Calculated properties

Pb₃Zr₂O₇ (I4/mmm, tetragonal), at p = 3 GPa by DFT (PBE) => calculated band gap 2.0 eV
LaBi₂FeO₆ (R3, rhombohedral), at p = 20 GPa by DFT (PBEsol) => largest local spin magnetic moment μ_spin 3.865 μB
Sc₃AlO₆ (R3, rhombohedral) by DFT (PBE) => bulk modulus K 181 GPa
Sn₅SSeTe₃ (I4mm, tetragonal), +1% isotropic strain within the (110) plane by CHGNet 0.3.0 (machine-learned potential) => V/N 31 Å^3/atom
Ag₂Ga₂SeS₃ (P1, triclinic) by PBE0 => calculated band gap 0.0 eV
PdFe (R3̄m, rhombohedral) by DFT-LDA => magnetic moment 1.6 Bohr magnetons per atom [measured: Fe0.5Pd0.5 (alloy, Fm-3m): saturation moment per atom 1.604 μB]
Y₂Ga₂AlInN₆ (P1, triclinic), +1.6% isotropic strain within the (001) plane by HSE06@PBE => calculated band gap 3.0 eV
InAlSb₂ (P3m1, trigonal), -1% isotropic strain within the (0001) plane by HSE06 hybrid DFT => calculated smallest direct gap 1.040 eV